{"formula": "magnesium orthosilicate", "sg": "Cmc2₁", "case": "Y_Mg (4-fold site), substitution level 1/12", "xc": "HSE06", "calculated widest gap near the Fermi level [eV]": 6.068, "calculated gap between filled and empty levels [eV]": 0.000, "expt.": "undoped Mg2SiO4 (forsterite, olivine, Pnma): band gap = 8.8 eV (approximate)"}
{"formula": "chalcopyrite CuBS₂", "case": "Ni_Cu, substitution level 1/8", "xc": "HSE06", "calculated widest gap near the Fermi level [eV]": 2.447, "calculated gap between filled and empty levels [eV]": 2.447, "net spin moment of the cell [μB]": 1, "largest spin moment on one atom [μB]": 0.865, "expt.": "undoped CuBS2 (I-42d): band gap = 3.61 eV (powder, UV-Vis diffuse reflectance)"}
{"formula": "Bi2O2Se", "sg": "I4/mmm", "case": "Be substituting for Bi, 1 in 10", "xc": "HSE06", "calculated widest gap near the Fermi level [eV]": 1.462, "calculated gap between filled and empty levels [eV]": 0.000}
{"formula": "LiBC2O4F2", "sg": "Cmcm", "case": "neutral O vacancy (site 1 of 2), 40-atom cell", "xc": "TASK", "remark": "doubtful", "calculated widest gap near the Fermi level [eV]": 3.555}
{"formula": "Sr₃Sc₄O₉", "sg": "R3", "case": "Y_Sr (site 3 of 3), substitution level 1/6", "xc": "LDA", "calculated widest gap near the Fermi level [eV]": 2.981, "calculated gap between filled and empty levels [eV]": 0.133}
{"formula": "ScInN₂", "sg": "C2/c", "case": "neutral Nᵢ, 32 atoms per supercell", "xc": "HSE06", "remark": "doubtful", "calculated widest gap near the Fermi level [eV]": 1.035}
{"formula": "Cd₄Zn₂Se₅Te", "sg": "Cm", "case": "neutral v_Zn (next to 2 Se and 2 Te), 36 atoms per supercell", "xc": "HSE06", "calculated widest gap near the Fermi level [eV]": 0.872, "calculated gap between filled and empty levels [eV]": 0.000, "largest spin moment on one atom [μB]": 0.439}
{"formula": "W₂S₃Te", "case": "Nb_W (next to 5 S and 1 Te) in a sheet, substitution level 1/12", "xc": "r2SCAN", "calculated widest gap near the Fermi level [eV]": 1.354, "calculated gap between filled and empty levels [eV]": 0.000}
{"formula": "layered LiRhO₂", "sg": "R3̄m", "case": "Na_Li, substitution level 1/13", "xc": "evGW0@PBEsol", "calculated widest gap near the Fermi level [eV]": 2.914, "calculated gap between filled and empty levels [eV]": 2.914}
{"formula": "Al₈P₅Sb₃", "sg": "Amm2", "case": "neutral Pᵢ, 32 atoms per supercell", "xc": "r2SCAN", "remark": "doubtful", "calculated widest gap near the Fermi level [eV]": 0.750}
{"formula": "scandium oxyfluoride", "sg": "P4₁2₁2", "case": "Se_O, substitution level 1/16", "xc": "HSE06", "calculated widest gap near the Fermi level [eV]": 4.687, "calculated gap between filled and empty levels [eV]": 4.687}
{"formula": "silica", "sg": "Cmc2₁", "xc": "HSE06", "calculated widest gap near the Fermi level [eV]": 7.301, "calculated gap between filled and empty levels [eV]": 7.301, "expt.": "SiO2 (hexagonal, P3121): band gap = 8.9 eV (direct)"}